First-principles data

- B2NP (P3m1), -0.5% uniaxial strain along [1-100]: DFT (LDA) (remark: doubtful: the gap is so narrow that the bands may be crossed or inverted) calculated minimum direct band gap 0.983 eV
- BaS2 (barium disulfide) (C2/c): hybrid DFT (HSE06) calculated minimum direct band gap 2.590 eV
- ferroelectric LiTaO3 (R3c): AM05 V/N 10.6 Å³/atom [experiment: volume 10.56 Å³/atom (diffraction)]
- ZnPb (R-3m): DFT-PBE V/N 25.0 Å³/atom